{"formula": "FeB-type MnB", "xc": "HSE06+D3", "spin moment of Mn [μB]": 3.12}
{"formula": "hauerite (MnS2)", "sg": "Pa-3, no. 205", "xc": "PBE", "spin moment of Mn [μB]": 3.95, "observed": "ordered moment = 5 μB (pyrite, for Mn)"}
{"formula": "Heusler MnRh2Ge", "xc": "PBE", "spin moment of Mn [μB]": 3.56}
{"formula": "2-MnP4", "xc": "AM05", "spin moment of Mn [μB]": 0.00}
{"formula": "Mn3B4", "sg": "Immm", "xc": "B3LYP", "spin moment of Mn [μB]": 2.88, "observed": "ordered moment = 2.92 μB (powder, for Mn, Mn at 2(c) site, neutron diffraction)"}
{"formula": "MnCsBr3", "sg": "P6_3/mmc, no. 194", "xc": "HSE06+D3", "spin moment of Mn [μB]": 4.52, "observed": "ordered moment = 3.5 μB (CsNiCl3 type, for Mn, 4.5 K)"}
{"formula": "MnB4", "sg": "P2_1/c, no. 14", "xc": "r2SCAN+D3", "spin moment of Mn [μB]": 0.72}
{"formula": "alpha-MnSO4", "xc": "revPBE", "spin moment of Mn [μB]": 4.15, "observed": "ordered moment = 4.8 μB (for Mn, 4.2 K, neutron powder diffraction)"}
{"formula": "orthorhombic MnTbO3", "xc": "HSEsol", "remark": "4f moments left out", "spin moment of Mn [μB]": 3.24, "observed": "ordered moment = 3.95 μB (for Mn, the largest moment in an elliptical cycloid, at 12 K, by neutron diffraction, on a powder)"}
{"formula": "tetragonal Mn2Sb", "xc": "RPBE", "spin moment of Mn [μB]": 3.64, "observed": "ordered moment = 3.87 μB (Cu2Sb type, for Mn, M(II) site)"}
{"formula": "MnCu6La4S10", "sg": "P-1, no. 2", "xc": "HSE06+D3", "remark": "D3 may have made this false", "spin moment of Mn [μB]": 4.41}
{"formula": "Heusler AlVMn2", "xc": "r2SCAN", "spin moment of Mn [μB]": 3.29, "spin moment of V [μB]": 2.02, "observed": "ordered moment = 1.5 μB (L21, for Mn, 298 K, neutron powder diffraction), ordered moment = 0.9 μB (for V, by neutron diffraction)"}
{"formula": "Heusler GaVMn2", "sg": "Fm-3m, no. 225", "xc": "PBE+D3", "spin moment of Mn [μB]": 1.33, "spin moment of V [μB]": 0.69, "observed": "ordered moment = 1.28 μB (for Mn, with roughly 8% anti-site disorder, at 6 K, by neutron diffraction), ordered moment = 0.71 μB (for V, 295 K, neutron diffraction at room temperature)"}
{"formula": "hexagonal MnAs", "xc": "r2SCAN+D4", "spin moment of Mn [μB]": 3.69, "spin moment of As [μB]": 0.17, "observed": "ordered moment = 2.7 μB (NiAs type, powder, for Mn, 293 K, magnetic form factor extrapolated to zero scattering vector, neutron diffraction), ordered moment = 0.23 μB (NiAs type, for As, induced, antiparallel to Mn moment, neutron diffraction)"}
{"formula": "pyrophanite (MnTiO3)", "sg": "R-3", "xc": "r2SCAN", "spin moment of Mn [μB]": 4.05, "observed": "ordered moment = 4.55 μB (trigonal, for Mn, 4.2 K)"}
{"formula": "pyrite-type MnTe2", "xc": "vdW-DF2", "spin moment of Mn [μB]": 4.18, "observed": "ordered moment = 5 μB (pyrite, for Mn)"}